| crystal | space group | system | theory | remark | result | expt. |
|---|---|---|---|---|---|---|
| Heusler AlIr2Mn | - | - | PBEsol | - | net magnetic moment μ 1.0 μB/atom | - |
| GeSi3 | P3m1 | - | GFN1-xTB (tight binding) | without LO-TO splitting | ω_max(Γ) 448 cm-1 | Si0.75Ge0.25 (diamond-type random alloy, Fd-3m): highest zone-centre phonon 502 cm⁻¹ (film, 300 K, Raman scattering) |
| CdCu2In2S2Se3 | Cm, no. 8 | - | HISS | - | effective mass of electrons 0.14 m_e | - |
| Cu3S3SeTa | R3m, no. 160 | - | PET-MAD-S 1.6 (machine-learned potential) | - | average volume per atom 21 A^3/atom | - |
| BaAg2SnS4 | I222 | - | evGW@r2SCAN | - | computed bandgap energy 1.8 eV | band gap 1.88 eV (orthorhombic, single crystal) |
| Ba2FeH6 | Fm-3m, no. 225 | - | revTPSS | - | average volume per atom 13 A^3/atom | - |
| GaSe3Y | R3m, no. 160 | - | SCAN0 | - | computed bandgap energy 2.0 eV | - |
| BaGeS2 | Pm | - | PBEsol | - | lowest zone-centre optic mode frequency (negative when imaginary) 85.76 cm-1 | - |
| As2Lu3S | P-3m1, no. 164 | - | revTPSS | doubtful: the cell may not be fully relaxed | formation energy from the elements -1.8 eV/atom | - |
| CuTiZr2 | P4/mmm, no. 123 | biaxially strained by +3% in the (100) plane, cell otherwise fixed | PBEsol | - | lowest zone-centre optic mode frequency (negative when imaginary) 104.4 cm-1 | - |
| BaCaCuLa2 | P4/mmm, no. 123 | - | HSE06 | - | computed bandgap energy 0.0 eV | - |
| F4Ge | I-43m, no. 217 | - | vdW-DF-cx | - | average volume per atom 17 A^3/atom | volume 16.50 Å³/atom (diffraction) |